First-principles data

Q: What does HISS give for rock-salt cadmium oxide (under biaxial strain of +2.4% in the (001) plane, other dimensions fixed) (remark: without LO-TO splitting)?
A: The highest-frequency Γ mode without LO–TO splitting is 261 1/cm.
When unstrained CdO (rocksalt, Fm-3m) is measured, the highest zone-centre phonon is 262 cm⁻¹ (infrared measurements).

Task: estimate the GGA-PBEsol result for PtSrGe3 in I4mm, No. 107 (under 5 GPa pressure) (remark: without LO-TO splitting).
Answer: highest-frequency Γ mode without LO–TO splitting 252 1/cm

Task: estimate the DFT-LDA result for SnZn2SiAs4 in I-42m, No. 121 (under 1.5 GPa pressure) (remark: without LO-TO splitting).
Answer: highest-frequency Γ mode without LO–TO splitting 421 1/cm

Task: estimate the GGA-PBEsol result for Ag3Cu2 in Immm, No. 71 (in the unit cell of Au2Ag3) (remark: without LO-TO splitting).
Answer: highest-frequency Γ mode without LO–TO splitting 137 1/cm

Q: What does HISS give for Cu4SnIn in F-43m, No. 216 (remark: without LO-TO splitting)?
A: The highest-frequency Γ mode without LO–TO splitting is 273 1/cm.

Q: What does DFT-LDA give for ScMgNS in P4/mmm, No. 123 (remark: without LO-TO splitting)?
A: The highest-frequency Γ mode without LO–TO splitting is 480 1/cm.

Task: estimate the HSE06+D3(BJ) result for GaInS3 in Cmc21, No. 36 (-1% [100] uniaxial strain) (remark: without LO-TO splitting).
Answer: highest-frequency Γ mode without LO–TO splitting 407 1/cm

Q: What does GGA-PBEsol give for ordered Si0.5Ge0.5 in P-6m2, No. 187 (remark: without LO-TO splitting)?
A: The highest-frequency Γ mode without LO–TO splitting is 459 1/cm.
When Si0.5Ge0.5 (diamond-type random alloy, Fd-3m) is measured, the highest zone-centre phonon is 490 cm⁻¹ (film, 300 K, Raman scattering).

Q: What does GGA-PBEsol give for CoFe5 in Cmmm, No. 65 (remark: without LO-TO splitting)?
A: The highest-frequency Γ mode without LO–TO splitting is 331 1/cm.

Task: estimate the AM05 result for Rb2ZnBr4 in I4/mmm (remark: without LO-TO splitting).
Answer: highest-frequency Γ mode without LO–TO splitting 171 1/cm

Q: What does HSE give for Al3CoTa2 in R-3m, No. 166 (-0.5% [11-20] uniaxial strain) (remark: without LO-TO splitting)?
A: The highest-frequency Γ mode without LO–TO splitting is 554 1/cm.

Task: estimate the SevenNet-0+D3(BJ) (machine-learned potential) result for Ga2In2S3Se in Cm, No. 8 (remark: without LO-TO splitting).
Answer: highest-frequency Γ mode without LO–TO splitting 314 1/cm

Q: What does r2SCAN+D4 give for fluorite calcium fluoride (+1% [110] uniaxial strain) (remark: without LO-TO splitting)?
A: The highest-frequency Γ mode without LO–TO splitting is 332 1/cm.
In the lab, unstrained CaF2 (fluorite, Fm-3m) shows a highest zone-centre phonon of 320 cm⁻¹ (Raman spectroscopy).

Task: estimate the BEEF-vdW result for SnPbZnMgS4 in P2/m, No. 10 (remark: without LO-TO splitting).
Answer: highest-frequency Γ mode without LO–TO splitting 254 1/cm

Q: What does HSE give for ZnCd2Se3 in Cc, No. 9 (remark: without LO-TO splitting)?
A: The highest-frequency Γ mode without LO–TO splitting is 204 1/cm.

Q: What does MACE-MPA-0 (machine-learned potential) give for AgRu2Ta in I-4m2, No. 119 (remark: without LO-TO splitting)?
A: The highest-frequency Γ mode without LO–TO splitting is 195 1/cm.

Task: estimate the r²SCAN result for ordered CdSe0.6Te0.4 in R3m, No. 160 (remark: without LO-TO splitting).
Answer: highest-frequency Γ mode without LO–TO splitting 194 1/cm

Task: estimate the rVV10 result for Mo3TiS4Te4 in P3m1, No. 156 (-0.5% [11-20] uniaxial strain) (remark: without LO-TO splitting).
Answer: highest-frequency Γ mode without LO–TO splitting 402 1/cm

Task: estimate the HSE result for Pb5SSe3Te in I4mm (-1.5% uniaxial strain along [001]) (remark: without LO-TO splitting).
Answer: highest-frequency Γ mode without LO–TO splitting 201 1/cm

Task: estimate the r²SCAN result for TiAgAl in P63/mmc (remark: without LO-TO splitting).
Answer: highest-frequency Γ mode without LO–TO splitting 311 1/cm

Task: estimate the GGA-PBEsol result for Cu3Ti in P4/mmm, No. 123 (remark: without LO-TO splitting).
Answer: highest-frequency Γ mode without LO–TO splitting 268 1/cm

Task: estimate the HSE result for BaInGa3 in I-4m2 (+3% biaxial strain in the (001) plane) (remark: without LO-TO splitting).
Answer: highest-frequency Γ mode without LO–TO splitting 197 1/cm

Q: What does DFT-LDA give for silicon carbide (SiC) in P3m1, No. 156 (remark: without LO-TO splitting)?
A: The highest-frequency Γ mode without LO–TO splitting is 932 1/cm.
Experimentally, SiC (3C (zinc blende), F-43m) has a highest zone-centre phonon of 797.5 cm⁻¹ (292 K, FTIR reflectance).

Q: What does GGA-PBEsol give for calcium oxide (CaO) (under biaxial strain of +2% in the (110) plane, other dimensions fixed) (remark: without LO-TO splitting)?
A: The highest-frequency Γ mode without LO–TO splitting is 255 1/cm.
As measured, unstrained CaO (Fm-3m) has a highest zone-centre phonon of 295 cm⁻¹ (infrared dielectric response).

Task: estimate the PET-OMat-S (machine-learned potential) result for Ni4Cr in I4/m, No. 87 (remark: without LO-TO splitting).
Answer: highest-frequency Γ mode without LO–TO splitting 283 1/cm

Q: What does HSE give for rock-salt hafnium carbide in Fm-3m, No. 225 (under biaxial strain of +3% in the (111) plane, other dimensions fixed) (remark: without LO-TO splitting)?
A: The highest-frequency Γ mode without LO–TO splitting is 371 1/cm.

Task: estimate the HSE result for Ga2Ag2SeSTe2 in C2, No. 5 (-0.5% (001) biaxial strain) (remark: without LO-TO splitting).
Answer: highest-frequency Γ mode without LO–TO splitting 325 1/cm

Q: What does PET-OMAD-S+D3(BJ) (machine-learned potential) give for carbon diselenide (CSe2) in Cmce, No. 64 (under 3 GPa pressure) (remark: doubtful: it relaxed to a cell whose proportions differ from the given one's by over 8%; without LO-TO splitting)?
A: The highest-frequency Γ mode without LO–TO splitting is 1263 1/cm.

Task: estimate the GGA-PBEsol result for Ga3InPSb3 in P3m1, No. 156 (uniaxially strained by -3% along [1-100], zero transverse strain) (remark: without LO-TO splitting).
Answer: highest-frequency Γ mode without LO–TO splitting 319 1/cm

Task: estimate the PET-OMAD-S (machine-learned potential) result for Cd2GeSiAs4 in I-4, No. 82 (under 6 GPa pressure) (remark: without LO-TO splitting).
Answer: highest-frequency Γ mode without LO–TO splitting 413 1/cm

Q: What does GGA-PBEsol give for Sn3AgSr in I4mm, No. 107 (remark: without LO-TO splitting)?
A: The highest-frequency Γ mode without LO–TO splitting is 178 1/cm.

Task: estimate the GGA-PBEsol result for scandium(III) selenide (Sc2Se3) in Pnma, No. 62 (+1.5% (001) biaxial strain) (remark: without LO-TO splitting).
Answer: highest-frequency Γ mode without LO–TO splitting 270 1/cm